Simulation summary

At the HSE06@PBE level, monoclinic BiSb$_{3}$SeTe$_{5}$ (No. 8) ((100) in-plane biaxial strain of -1.2%) (remark: doubtful: the gap is so narrow that the bands may be crossed or inverted) shows a calculated minimum direct band gap of 0.122 eV. According to PBE, trigonal ordered ZrGe$_{0.5}$Sn$_{0.5}$ (No. 156) has a ρ$_{calc}$ of 6.443 g/cc, an average nearest-neighbour interatomic distance of 2.844 angstrom, a cell length a of 3.487 angstrom, a c-axis lattice parameter of 18.29 angstrom and an average Zr-site bond length (4 nearest neighbors) of 2.933 angstrom. At the PBEsol level, monoclinic HfSiC$_{2}$ (No. 6) shows an E$_{form}$ of -0.32 eV/atom. According to PBE, tetragonal Ni$_{3}$Cu$_{3}$Al$_{2}$ (No. 115) ((110) in-plane biaxial strain of -0.5%) has a D(E) averaged from about 0.2 eV below to about 0.2 eV above E$_{F}$ of 0.332 states/eV per atom. According to PBEsol, tetragonal ordered Mg$_{0.5}$Cd$_{0.5}$Te (No. 122) (remark: without LO-TO splitting) has a highest Γ-point phonon frequency of 255 cm^-1. At the r2SCAN level, tetragonal Ti (No. 139) shows an average volume per atom of 17.2 Å³/atom. When Ti (P63/mmc) is measured, the volume is 17.66 Å³/atom (diffraction). According to SevenNet-l3i5 (machine-learned potential), NaScHf2O6 (I-42m) has a lowest zone-centre optic mode frequency (negative when imaginary) of -224.1 cm^-1. At the PBEsol level, Pt4SiGe3 (Pm) shows an E$_{form}$ of -0.56 eV/atom. According to LDA, trigonal ordered GaTe$_{0.5}$Se$_{0.5}$ (No. 164) (remark: doubtful: the gap is so narrow that the bands may be inverted) has a harmonic mean of the directional hole effective masses of 0.077 m_e. According to PBEsol+D3, a two-dimensional structure of GaTe (cell parameters taken from GaSe) has a harmonic mean of the directional hole effective masses of 0.168 m_e. According to SCAN, cubic HgInAl (No. 216) has an average volume per atom of 23.0 Å³/atom. At the GFN1-xTB (tight binding) level, orthorhombic ordered Si$_{0.5}$Ge$_{0.5}$ (No. 44) shows a G$_{Hill}$ of 39.42 GPa, a Young's modulus (Voigt–Reuss–Hill average) of 100.9 GPa, a Voigt-Reuss-Hill Poisson ratio ν$_{VRH}$ of 0.280, a Vickers hardness H$_{V}$ from an empirical formula of 5.952 GPa and a longitudinal wave velocity of the polycrystalline aggregate of 5.977 km/s.